DFT results

compound & space group & theory & remark & result & measured \\
\hline
C$_{15}$H$_{18}$O$_{5}$ & P2$_{1}$, #4 & r2SCAN+rVV10 shifted to the HSE06 gap & - & static refractive index n(0) 1.75; optical dielectric constant 3.08; RI at 589 nm 1.82; birefringence Δn at long wavelengths 0.437; birefringence at 589 nm 0.552; reciprocal dispersive power 13 & - \\
BaReCl6 & R-3 & r2SCAN+rVV10 & - & absolute value of the spin moment μ$_{S}$ at the Re site (SOC included) 1.77 μ_B & - \\
Mg1 Zr2 & R-3m, #166 & DFT-r2SCAN & - & unsigned quadrupole coupling constant (QCC) of Zr 27.1 MHz; highest zero-field quadrupole resonance frequency of the Zr nuclei 8.12 MHz & - \\
Ba1 Ge1 In1 Mg2 & I4mm, #107 & DFT-r2SCAN & - & V$_{zz}$ at the Ge nucleus 6.81 ×10²¹ V/m²; (V$_{xx}$ − V$_{yy}$)/V$_{zz}$ at the Ge site 0.00; unsigned quadrupole coupling constant (QCC) of Ge 32.3 MHz; highest zero-field quadrupole resonance frequency of the Ge nuclei 5.38 MHz & - \\
Ag2 Co1 Sc8 & C2/m, #12 & DFT-r2SCAN & - & distance between the nearest scandium and cobalt atoms 2.62 Å; distance between the nearest scandium and silver atoms 2.71 Å & - \\
Cs3InS3 & C2/m & DFT-HSE06 & - & computed minimum direct band gap 3.49 eV; computed E$_{g}$^SOC 3.49 eV & - \\
4H-PbI$_{2}$ & P6$_{3}$mc, #186 & r2SCAN with spin–orbit coupling & - & r2SCAN-calculated gap including spin-orbit effects 1.76 eV & PbI2 (P63mc): band gap 2.49 eV (nanostructure, 27 nm, 4 K, band-edge exciton photoluminescence peak wavelength) \\
Be1 Cr2 O6 Pa1 & P1, #1 & r2SCAN+U & - & computed minimum direct band gap 1.49 eV; computed E$_{g}$^SOC 1.34 eV & - \\
Ge2 Li4 N6 Sr3 & C2/m, #12 & DFT-r2SCAN & - & distance to the convex hull 0.0 meV per atom; cohesive energy (E$_{coh}$) 3.94 eV/atom; density ρ 4.46 g cm⁻³ & - \\
Ba1 Ga4 Ge3 & P4/mmm, #123 & DFT-r2SCAN & - & real relative permittivity (n² − k²) at 633 nm -7.5; ε$_{2}$ at 633 nm 19 & - \\
La2 Li3 Pu1 Se6 & C2/m, #12 & r2SCAN+rVV10 & - & absolute value of the spin moment μ$_{S}$ at the Pu site (SOC included) 4.62 μ_B; total m$_{s}$ (with SOC) 4.85 μB per formula unit & - \\
Ce1 Mn1 Si1 & P4/nmm, #129 & DFT-r2SCAN & - & electronic density of states at the Fermi level N(E$_{F}$) 0.36 per eV per atom & - \\
Br6 In1 Li1 Sr2 & R3, #146 & r2SCAN+rVV10 & - & effective mass of electrons 0.97 m_0 & - \\
C$_{24}$H$_{22}$N$_{8}$O$_{8}$Zn & P-1, #2 & r2SCAN+rVV10 & - & V$_{zz}$ at the Zn nucleus -7.72 ×10²¹ V/m²; (V$_{xx}$ − V$_{yy}$)/V$_{zz}$ at the Zn site 0.72; unsigned quadrupole coupling constant (QCC) of Zn 22.8 MHz; highest zero-field quadrupole resonance frequency of the Zn nuclei 6.31 MHz & - \\
Ga2 Mn1 Sc6 & P-62m, #189 & DFT-r2SCAN & metallic, and in good metals electrons carry most of the heat & ratio of bulk modulus to shear modulus 1.59; speed of longitudinal sound waves 5.63 km s⁻¹; transverse sound velocity 3.29 km s⁻¹; average speed of sound 3.65 km s⁻¹; Debye characteristic temperature 393 K; κ$_{ph}$,min 0.89 W/(m·K) & - \\
Mg5Au4Zn & P4/mmm & DFT-r2SCAN & - & bulk elastic modulus 84 GPa & - \\